DFT results

## Hf2O8SiTi (space group I-4m2), at 6 gigapascals
r²SCAN results
calculated Eg (direct): 4.336 eV

## Al4GaSb5 (space group R3m)
GGA-PBEsol results
lowest zone-centre optic mode frequency (negative when imaginary): 34.13 cm^-1

## Ba2In2O5 (space group C2/m)
GGA-PBEsol results
average volume per atom: 16.9 Å^3/atom
measured: Ba2In2O5 (Ima2): volume 16.97 Å³/atom (diffraction)

## CsIO3 (space group R3m)
r²SCAN results
average volume per atom: 20.6 Å^3/atom
measured: volume 20.37 Å³/atom (296 K, diffraction)

## Al2Ga3P4Sb (space group R3m)
PET-OMAD-S (machine-learned potential) results
C44: 33.16 GPa
Poisson's ratio from the Hill-averaged bulk and shear moduli: 0.282
empirically estimated Vickers hardness: 5.562 GPa
longitudinal wave speed cL in a polycrystal: 5.582 km/s
polycrystalline transverse sound velocity: 3.077 km/s
θD^el: 365.9 K

## HfMoNb (space group Imma)
SevenNet-0 (machine-learned potential) results
polycrystalline shear modulus in the Voigt-Reuss-Hill approximation: 25.96 GPa
E_VRH: 74.14 GPa
Poisson's ratio from the Hill-averaged bulk and shear moduli: 0.428
longitudinal wave speed cL in a polycrystal: 4.427 km/s
polycrystalline transverse sound velocity: 1.570 km/s
θD^el: 198.0 K

## GeIrZr (space group P-62m)
DFT-LDA results
density of states within about 0.2 eV of the Fermi energy: 0.563 states/eV per atom

## In3Te4 (space group R-3m), +1.5% strain applied along the [1-100] axis
r2SCAN+D3(BJ) results
avg. transverse strain εT: -0.492 %

## Ag2In2Se3Te3Zr2 (space group Pm)
MGGAC results
direction-averaged hole mass mh (harmonic mean): 0.515 mₑ

## IrPtScSn (space group I-4m2)
r2SCAN+rVV10 results
density of states within about 0.2 eV of the Fermi energy: 0.196 states/eV per atom
⟨vF⟩: 3.554 10⁵ m/s

## Sn2TaV (space group Imm2)
PET-MAD-S 1.6 (machine-learned potential) results
bulk modulus B0: 109 GPa

## BaZrN2 (space group I-42d)
DFT-LDA results
remark: doubtful: it includes the strain energy of another functional's geometry
enthalpy of formation: -1.49 eV per atom

## C (space group R-3m), uniaxial ε_[0001] = +3.6%, ε⊥ = 0
SCAN+rVV10 results
calculated Eg: 0.00 eV
measured: unstrained C (diamond): band gap 5.47 eV (near room temperature)

## Al2GaInN4 (space group R-3m), -1% strain applied along the [0001] axis
PET-OMAD-S+D3(BJ) (machine-learned potential) results
elastic strain energy: 1.665 meV atom⁻¹
uniaxial stress σ (positive in tension): -5.675 GPa

## HgMgS2 (space group P-4m2)
PET-OMat-S (machine-learned potential) results
remark: doubtful
isotropic average of the lattice thermal conductivity tensor at 300 K: 2.788 W/m·K
lattice thermal conductivity κ⊥ (normal to c) at 300 K: 3.421 W/m·K
κph ∥ c at 300 K: 1.523 W/m·K
isotopically pure lattice thermal conductivity κ_pure at 300 K, averaged over x, y and z: 2.832 W/m·K

## RbBr3 (space group P-1), on the lattice of KBr3
evGW0@r2SCAN results
calculated Eg: 4.36 eV